compound	space group	system	measured	method	remark	result
Al₂SSe₂	I4₁md	under uniaxial strain of -3.6% in the [110] direction, other dimensions fixed	-	DFT-PBEsol	-	mean electron mass 0.39 electron masses
Pd₃IrTe₆	Cm	-	-	MACE-MPA-0 (machine-learned potential)	without LO-TO splitting	top optical phonon 162 cm⁻¹
C₇H₃ClN₂O₂	P1̄	-	-	DFT (LDA)	-	calculated band gap 2.55 eV
Ti₄RuAu	P4/mmm	-	-	PET-OMat-S (machine-learned potential)	-	lowest optical phonon at the zone centre (negative if imaginary) 71.71 cm⁻¹
Ru₂Sb₃	R3̄c	using the Fe₂Sb₃ cell parameters	-	v2-sregTM	-	density of states within about 0.2 eV of the Fermi level 0.552 states/eV per atom
Mg₄NiO₅	C2/m	uud state	-	DD-RSH-CAM	-	calculated band gap 7.36 eV
Pt₆AlIn	P4/mmm	67% unlike-species pairs, P4/mmm ordering	-	DFT-r2SCAN	-	volume 15.5 Å³ per atom
Sr₂CoPd₃Ga₄	P4̄m2	-	-	PBEsol+SOC	-	density of states within about 0.2 eV of the Fermi level 0.562 states/eV per atom; largest spin moment on one atom 0.111 μB; largest orbital moment on one atom, in size 0.005 μB
CoPt₂Ni₅	I4/mmm	+1.5% axial strain in the [001] direction	-	DFT (LDA)	-	density of states within about 0.2 eV of the Fermi level 1.454 states/eV per atom; spin polarisation near the Fermi level -63.59 %; largest spin moment on one atom 1.812 μB
TaWCu₂Rh₂	Imm2	-	-	DFT-PBEsol	-	volume 13.8 Å³ per atom
HgGeO₃	R3̄c	-	-	MACE-MPA-0 (machine-learned potential)	without LO-TO splitting	top optical phonon 605 cm⁻¹
NbMnGaC	P-6m2	-	-	MACE-MPA-0 (machine-learned potential)	without LO-TO splitting	top optical phonon 597 cm⁻¹
Ga5AlP4Sb2	Pmm2	-	-	PBE0	-	calculated smallest direct gap 1.683 eV
RuCo₃NiAg₃	P1	53% unlike-species pairs, P1 ordering	-	DFT-HSE06	-	net moment 0.81 μB per atom
Cu₂ZnSiS₂Se₂	Fmm2	at a pressure of 8 GPa	-	MACE-MPA-0 (machine-learned potential)	-	volume 18.4 Å³ per atom
Mg₄ZnTe₅	R3m	-	-	PET-OMAD-S (machine-learned potential)	-	bulk modulus 36 GPa
In₃Ga₂P₄As	I4̄m2	at a pressure of 6 GPa	-	GFN1-xTB (tight binding)	-	volume 23.0 Å³ per atom
Y₂Zr₂BiSb	Cmmm	-	-	DFT-r2SCAN	-	density of states within about 0.4 eV of the Fermi level 0.906 states/eV per atom; energy relative to the Cmcm order -0.617 meV/atom
C₆H₂F₄O₂	P2₁/c	at a pressure of 1 GPa	-	r2SCAN+D3(BJ)	-	mean electron mass 0.60 electron masses
Ta₃SBr₇	Cm	+3% axial strain in the [010] direction	-	rev-vdW-DF2	-	reflectance at 589 nm 24.68 %; refractive index at 589 nm 2.936; extinction coefficient at 589 nm 0.317; refractive index at 193 nm 2.512; extinction coefficient at 193 nm 1.706
MgPb₂Zn₃Te₆	Pmm2	-	-	DFT-PBEsol	-	hole mass (harmonic mean over directions) 0.466 m_e
magnesium antimonate	C2/m	-	MgSb2O6 (P42/mnm): volume = 10.97 Å³/atom (diffraction)	CHGNet 0.3.0+D3(BJ) (machine-learned potential)	-	volume 12.5 Å³ per atom
C12H12Br2Cl2CuN2	P-1	+3% biaxial strain in the (001) plane, other dimensions held	-	r2SCAN+D4	-	largest spin moment on one atom 0.547 μB
Pt₂Pd₂Ni₅	C2/m	-	-	EAM (force field)	-	shear modulus (Hill average) 53.52 GPa; Young's modulus (Hill average) 146.8 GPa; Poisson's ratio (Hill average) 0.372; longitudinal speed of sound in a polycrystal 4.454 km/s; transverse speed of sound in a polycrystal 2.013 km/s; elastic Debye temperature 291.0 K